Calculated properties

vdW-DF predicts that KCo2In9 in P6/mmm has a mean atomic volume of 26.2 Å^3/atom. As measured, it has a volume of 23.63 Å³/atom (293 K, diffraction).

LAK predicts that Cs₂CdSeSO₆ in R3m (at 4.5 GPa) has a mean atomic volume of 17.1 Å^3/atom.

PET-OMat-S (machine-learned potential) predicts that Li2CdPb in Fm-3m has a mean atomic volume of 20.2 Å^3/atom. Experiment gives Li2CdPb (Fm-3m) a volume of 18.71 Å³/atom (diffraction).

GGA-PBEsol predicts that Ga4PAs3 in Pc (+3% biaxial strain in the (010) plane) has a mean atomic volume of 23.0 Å^3/atom.

GGA-PBE predicts that CuCaOS in No. 47 has a mean atomic volume of 16.8 Å^3/atom.

MS2 predicts that MoAs in I41md has a mean atomic volume of 15.9 Å^3/atom.

r2SCAN meta-GGA predicts that β-Ag2Te in P21/c (-4.5% biaxial strain in the (010) plane) has a mean atomic volume of 22.3 Å^3/atom. Experimentally, unstrained Ag2Te (P21/c) has a volume of 22.58 Å³/atom (295 K, diffraction).

r2SCAN meta-GGA gives B2 AlRu (biaxial ε<sub>∥</sub> = +1%, (111) plane) a mean atomic volume of 13.5 Å^3/atom. Experimentally, unstrained AlRu (Pm-3m) has a volume of 13.39 Å³/atom (diffraction).

GGA-PBEsol gives Sn<sub>2</sub>AuCu<sub>2</sub>Pd in No. 107 a mean atomic volume of 17.0 Å^3/atom.

GGA-PBEsol predicts that AuAgS in No. 62 has a mean atomic volume of 19.9 Å^3/atom.

PET-MAD-S 1.6 (machine-learned potential) gives cubic TiBaO<sub>3</sub> in No. 221 (biaxial ε<sub>∥</sub> = -1.6%, (001) plane) a mean atomic volume of 12.5 Å^3/atom. When unstrained TiBaO3 (Pm-3m) is measured, the volume is 12.86 Å³/atom (diffraction).

WC gives B1 InN a mean atomic volume of 12.6 Å^3/atom. In experiments on InN (P63mc), the volume is 15.39 Å³/atom (diffraction).

DFT-LDA gives PdPtSi<sub>2</sub> in No. 31 (biaxial ε<sub>∥</sub> = +2%, (010) plane) a mean atomic volume of 14.9 Å^3/atom.

GGA-PBE gives ErCo₆Sn₄Ge₂ in P6/mmm a mean atomic volume of 15.4 Å^3/atom.

GGA-PBE gives Ga3Al2As3Sb2 in I-4m2 (at 6 GPa) a mean atomic volume of 24.0 Å^3/atom.

DFT-LDA predicts that Ni<sub>3</sub>CoSi<sub>4</sub> in No. 146 (+1% uniaxial strain parallel to [0001]) has a mean atomic volume of 10.7 Å^3/atom.

MACE-MPA-0 (machine-learned potential) predicts that In₂GaAlS₆ (indium gallium aluminum sulfide) in P6̄m2 has a mean atomic volume of 21.2 Å^3/atom.

PBE+D3(BJ) predicts that Janus SnSSe in P3m1 (at 2 GPa) has a mean atomic volume of 22.8 Å^3/atom.

MACE-MPA-0 (machine-learned potential) gives HfTiZr2Se8 in I-42m a mean atomic volume of 24.0 Å^3/atom.

MACE-MPA-0 (machine-learned potential) gives NbLuSr<sub>2</sub>O<sub>6</sub> in No. 38 a mean atomic volume of 15.0 Å^3/atom.

PET-OMat-S (machine-learned potential) gives ReC<sub>2</sub> in No. 194 a mean atomic volume of 9.5 Å^3/atom.

r2SCAN meta-GGA predicts that Ga2AlAs3 in P63mc has a mean atomic volume of 22.8 Å^3/atom.

GGA-PBEsol predicts that Pd in Fm-3m has a mean atomic volume of 14.6 Å^3/atom. In experiments on Pd (Fm-3m), the volume is 14.71 Å³/atom (diffraction).

GGA-PBE predicts that Mg<sub>4</sub>PbSe<sub>5</sub> in No. 139 (at 3 gigapascals) has a mean atomic volume of 22.0 Å^3/atom.

r2SCAN+D3(BJ) gives MgZnCl4 in P-4m2 a mean atomic volume of 24.5 Å^3/atom.

GGA-PBE gives Ge<sub>5</sub>Si<sub>3</sub> in No. 156 (at 1.5 gigapascals) a mean atomic volume of 22.1 Å^3/atom.

PBE+D3(BJ)-ATM gives ScOBiS<sub>2</sub> in No. 129 a mean atomic volume of 19.9 Å^3/atom.

GFN1-xTB (tight binding) gives Si<sub>3</sub>Ge<sub>2</sub>Sn in No. 44 (biaxial ε<sub>∥</sub> = -2.4%, (001) plane) a mean atomic volume of 23.7 Å^3/atom.

PET-OMat-S (machine-learned potential) gives NbTi<sub>4</sub>N<sub>5</sub> in No. 166 (+1.6% uniaxial strain parallel to [0001]) a mean atomic volume of 10.0 Å^3/atom.

PBEsol+D3 predicts that α-AlLiO<sub>2</sub> in No. 166 (biaxial ε<sub>∥</sub> = +1.2%, (0001) plane) has a mean atomic volume of 8.1 Å^3/atom. As measured, unstrained AlLiO2 (P41212) has a volume of 10.43 Å³/atom (345 K, diffraction).

r2SCAN meta-GGA gives NbTaAs<sub>2</sub>O<sub>10</sub> in No. 6 a mean atomic volume of 11.4 Å^3/atom.

GGA-PBEsol predicts that ErHfC4 in Pmmm (+0.5% biaxial strain in the (010) plane) has a mean atomic volume of 10.1 Å^3/atom.